First-principles data

When Al3Ga4NAs6 (R3m, No. 160) (at 1.5 GPa) is calculated with GGA-PBEsol, the unit cell dimension a is 3.889 Å, the c-axis lattice parameter is 66.37 Å, the density is 4.718 g cm⁻³, the avg. NN distance r_NN is 2.322 Å and the average nearest-neighbor distance at the 4-coordinate N site is 2.188 Å. When InPdLi2 (F-43m, No. 216) (uniaxial strain ε = +2.25% along [111]) is calculated with GGA-PBEsol, the unit cell dimension a is 6.330 Å, the density is 6.161 g cm⁻³, the avg. NN distance r_NN is 2.720 Å, the shortest Pd–neighbor distance in the first coordination shell is 2.716 Å, the maximum first-shell bond length around palladium is 2.813 Å and the average lateral strain is -0.549 %. We ran GGA-PBEsol on orthorhombic perovskite BTO and found that its unit cell dimension a is 3.954 Å, its unit-cell edge length b is 5.655 Å, its c-axis lattice parameter is 5.673 Å, its density is 6.106 g cm⁻³, its avg. NN distance r_NN is 2.072 Å and its shortest Ba–neighbor distance in the first coordination shell is 2.753 Å. Experiment gives BaTiO3 (Amm2) a = 3.99, b = 5.669, c = 5.682 Å (diffraction, on the paper's own axes). Experiment gives BaTiO3 (P4mm) a density of 6.04 g/cm³. We ran GGA-PBE on TiNBr (Cmmm) (at 6 GPa) and found that its unit cell dimension a is 6.409 Å, its unit-cell edge length b is 9.346 Å, its c-axis lattice parameter is 3.131 Å, its density is 5.021 g cm⁻³, its avg. NN distance r_NN is 2.152 Å and its average distance from the Ti site to the atoms in its nearest-neighbour shell is 1.989 Å. We ran r²SCAN on W2CoPt (Pmm2) (at 8 GPa) and found that its unit cell dimension a is 2.679 Å, its unit-cell edge length b is 4.338 Å, its c-axis lattice parameter is 4.774 Å, its density is 18.61 g cm⁻³, its avg. NN distance r_NN is 2.663 Å and its shortest Co–neighbor distance in the first coordination shell is 2.651 Å. We ran GGA-PBE on L10 GaTi and found that its unit cell dimension a is 2.816 Å, its c-axis lattice parameter is 3.976 Å, its density is 6.191 g cm⁻³ and its avg. NN distance r_NN is 2.814 Å. We ran GGA-PBEsol on InGa2Sb3 (P3m1) and found that its unit cell dimension a is 4.419 Å, its c-axis lattice parameter is 10.85 Å, its density is 5.607 g cm⁻³ and its avg. NN distance r_NN is 2.674 Å. We ran GGA-PBEsol on In4Ga4As7Sb (Amm2) (-1.6% uniaxial strain along [100]) and found that its unit cell dimension a is 4.130 Å, its unit-cell edge length b is 8.383 Å, its c-axis lattice parameter is 23.96 Å, its density is 5.543 g cm⁻³, its avg. NN distance r_NN is 2.521 Å and its shortest Ga–neighbor distance in the first coordination shell is 2.476 Å. When SnAl4O8 (C2/m, No. 12) ((001) in-plane biaxial strain of -1.5%) is calculated with GGA-PBEsol, the unit cell dimension a is 11.49 Å, the unit-cell edge length b is 2.963 Å, the c-axis lattice parameter is 9.430 Å, the density is 4.353 g cm⁻³, the avg. NN distance r_NN is 1.818 Å and the shortest Al–neighbor distance in the first coordination shell is 1.749 Å. We ran GGA-PBE on Ni6CoMn (P4/mmm, No. 123) (uniaxial strain ε = -1% along [001]) and found that its unit cell dimension a is 3.558 Å, its c-axis lattice parameter is 7.043 Å, its density is 8.680 g cm⁻³, its avg. NN distance r_NN is 2.485 Å, its shortest Mn–neighbor distance in the first coordination shell is 2.516 Å and its maximum first-shell bond length around manganese is 2.532 Å. We ran GGA-PBEsol on Hf5SiN8 (R-3m, No. 166) and found that its unit cell dimension a is 6.311 Å, its c-axis lattice parameter is 14.86 Å, its density is 10.04 g cm⁻³, its avg. NN distance r_NN is 2.028 Å, its shortest Hf–neighbor distance in the first coordination shell is 1.980 Å and its maximum first-shell bond length around hafnium is 2.168 Å. We ran GGA-PBE on Sn2Ge5Si5 (P3m1) (+3% uniaxial strain along [11-20]) and found that its unit cell dimension a is 4.101 Å, its c-axis lattice parameter is 19.99 Å, its density is 4.151 g cm⁻³, its avg. NN distance r_NN is 2.467 Å, its shortest Si–neighbor distance in the first coordination shell is 2.354 Å and its maximum first-shell bond length around silicon is 2.625 Å. When TaSbO5 (P2/m) (+0.8% biaxial strain in the (001) plane) is calculated with GGA-PBE, the unit cell dimension a is 6.876 Å, the unit-cell edge length b is 3.889 Å, the c-axis lattice parameter is 7.780 Å, the density is 6.389 g cm⁻³, the avg. NN distance r_NN is 1.951 Å and the shortest O–neighbor distance in the first coordination shell is 1.901 Å. We ran GGA-PBEsol on Al2FeLa3O9 (P4/mmm, No. 123) ((110) in-plane biaxial strain of +2%) and found that its unit cell dimension a is 3.788 Å, its c-axis lattice parameter is 11.62 Å, its density is 6.684 g cm⁻³, its avg. NN distance r_NN is 2.048 Å, its shortest Al–neighbor distance in the first coordination shell is 1.894 Å and its maximum first-shell bond length around aluminum is 1.924 Å. When NbTeF2 (P4/mmm, No. 123) ((001) in-plane biaxial strain of +2.4%) is calculated with GGA-PBEsol, the unit cell dimension a is 4.141 Å, the c-axis lattice parameter is 5.358 Å, the density is 4.673 g cm⁻³, the avg. NN distance r_NN is 2.222 Å, the shortest Nb–neighbor distance in the first coordination shell is 2.070 Å and the maximum first-shell bond length around niobium is 2.070 Å. When B33 NiZr (at 15 GPa) is calculated with GGA-PBEsol, the unit cell dimension a is 3.137 Å, the unit-cell edge length b is 9.595 Å, the c-axis lattice parameter is 3.945 Å, the density is 8.386 g cm⁻³, the avg. NN distance r_NN is 2.559 Å and the shortest Ni–neighbor distance in the first coordination shell is 2.538 Å. When NiZr (Cmcm) is measured, a = 3.268, b = 9.937, c = 4.101 Å (diffraction, on the paper's own axes). When simple cubic bismuth is calculated with GGA-PBE, the unit cell dimension a is 3.278 Å, the density is 9.855 g cm⁻³, the avg. NN distance r_NN is 3.278 Å and the shortest interatomic distance involving Bi is 3.278 Å. Experiment gives Bi (R-3m) a density of 9747 kg/m³, or 9.747 g/cm³. When Fe2NiB (I-4) is calculated with GGA-PBEsol, the unit cell dimension a is 8.402 Å, the c-axis lattice parameter is 4.145 Å, the density is 8.226 g cm⁻³, the avg. NN distance r_NN is 2.092 Å, the shortest Ni–neighbor distance in the first coordination shell is 2.063 Å and the maximum first-shell bond length around nickel is 2.640 Å. We ran GGA-PBEsol on Ni3CoSi8 (Pmmm, No. 47) and found that its unit cell dimension a is 3.794 Å, its unit-cell edge length b is 5.341 Å, its c-axis lattice parameter is 7.583 Å, its density is 4.969 g cm⁻³, its avg. NN distance r_NN is 2.304 Å and its shortest Co–neighbor distance in the first coordination shell is 2.293 Å. We ran GGA-PBE on Zn2Mn3Cr3C2 (P4mm, No. 99) and found that its unit cell dimension a is 3.861 Å, its c-axis lattice parameter is 7.796 Å, its density is 6.795 g cm⁻³ and its avg. NN distance r_NN is 2.094 Å. We ran GGA-PBEsol on Ir2Se3 (Pbcn) (+1.5% biaxial strain in the (001) plane) and found that its unit cell dimension a is 9.016 Å, its unit-cell edge length b is 6.414 Å, its c-axis lattice parameter is 6.360 Å, its density is 11.22 g cm⁻³, its avg. NN distance r_NN is 2.458 Å and its shortest Ir–neighbor distance in the first coordination shell is 2.442 Å. We ran r²SCAN on stannite copper cadmium tin selenide (uniaxial strain ε = +3% along [110]) and found that its unit cell dimension a is 5.947 Å, its c-axis lattice parameter is 11.23 Å, its density is 5.637 g cm⁻³, its avg. NN distance r_NN is 2.480 Å, its shortest Sn–neighbor distance in the first coordination shell is 2.583 Å and its maximum first-shell bond length around tin is 2.595 Å. As measured, unstrained Cu2CdSnSe4 (tetragonal, I-42m) has a = 5.832 Å and a density of 5.78 g/cm³ (calculated from X-ray cell). We ran GGA-PBEsol on Y2PCl3 (P4/mmm) and found that its unit cell dimension a is 5.471 Å, its c-axis lattice parameter is 5.231 Å, its density is 3.342 g cm⁻³, its avg. NN distance r_NN is 2.655 Å, its shortest Y–neighbor distance in the first coordination shell is 2.615 Å and its maximum first-shell bond length around yttrium is 2.736 Å. When VZr2HfN4 (Pmm2, No. 25) (spin polarization neglected) is calculated with GGA-PBE, the unit cell dimension a is 3.173 Å, the unit-cell edge length b is 4.500 Å, the c-axis lattice parameter is 6.329 Å, the density is 8.597 g cm⁻³ and the avg. NN distance r_NN is 2.198 Å. When ScGaN2 (R-3m) (-1% biaxial strain in the (0001) plane) is calculated with GGA-PBEsol, the unit cell dimension a is 3.074 Å, the c-axis lattice parameter is 14.82 Å, the density is 5.859 g cm⁻³, the avg. NN distance r_NN is 2.149 Å, the shortest Sc–neighbor distance in the first coordination shell is 2.190 Å and the maximum first-shell bond length around scandium is 2.190 Å. We ran GGA-PBEsol on Zn2STe (P3m1) and found that its unit cell dimension a is 4.044 Å, its c-axis lattice parameter is 19.87 Å, its density is 5.142 g cm⁻³ and its avg. NN distance r_NN is 2.413 Å. We ran GGA-PBEsol on InLiCl4 (R-3m, No. 166) (at 2 GPa) and found that its unit cell dimension a is 4.852 Å, its c-axis lattice parameter is 18.58 Å, its density is 3.465 g cm⁻³, its avg. NN distance r_NN is 2.437 Å, its shortest Cl–neighbor distance in the first coordination shell is 2.362 Å and its maximum first-shell bond length around chlorine is 2.512 Å. We ran PBE+D3(BJ) on AlB2N3 (P63/mmc) and found that its unit cell dimension a is 2.763 Å, its c-axis lattice parameter is 20.41 Å, its density is 2.232 g cm⁻³, its avg. NN distance r_NN is 1.595 Å, its shortest Al–neighbor distance in the first coordination shell is 1.595 Å and its maximum first-shell bond length around aluminum is 1.595 Å. When Sc3YIn2Ga3N9 (P31m) (-1% uniaxial strain along [1-100]) is calculated with GGA-PBEsol, the unit cell dimension a is 5.470 Å, the c-axis lattice parameter is 7.720 Å, the density is 6.500 g cm⁻³, the avg. NN distance r_NN is 2.167 Å, the shortest Ga–neighbor distance in the first coordination shell is 2.062 Å and the maximum first-shell bond length around gallium is 2.263 Å. When InGaAl2O6 (Cm) is calculated with GGA-PBEsol, the unit cell dimension a is 12.44 Å, the unit-cell edge length b is 3.083 Å, the c-axis lattice parameter is 5.838 Å, the density is 5.083 g cm⁻³, the avg. NN distance r_NN is 1.827 Å and the β (conventional cell) is 102.6 degrees. We ran GGA-PBE on ScCu2InO4 (P2/m) (-0.5% biaxial strain in the (001) plane) and found that its unit cell dimension a is 5.718 Å, its unit-cell edge length b is 3.286 Å, its c-axis lattice parameter is 6.099 Å, its density is 5.340 g cm⁻³, its avg. NN distance r_NN is 1.929 Å and its shortest In–neighbor distance in the first coordination shell is 2.193 Å. When InGe2TaTe8 (Cm, No. 8) (uniaxial strain ε = -0.75% along [010]) is calculated with PBE+D3(BJ), the unit cell dimension a is 15.35 Å, the unit-cell edge length b is 3.888 Å, the c-axis lattice parameter is 11.32 Å, the density is 7.204 g cm⁻³, the avg. NN distance r_NN is 2.754 Å and the shortest In–neighbor distance in the first coordination shell is 2.823 Å.